DFT results

Calculations on rock salt aluminum nitride ((001) biaxial strain, ε = -1.2%) with r2SCAN+D3(BJ)-ATM (remark: without LO-TO splitting) yield an ω_max(Γ) of 526 cm-1. When AlN (F-43m) is measured, the highest zone-centre phonon is 646 cm⁻¹ (film, infrared spectroscopic ellipsometry).
With DFT-r2SCAN, we obtain for ScTaO4 (scandium tantalate) (#119) (remark: without LO-TO splitting) an ω_max(Γ) of 686 cm-1.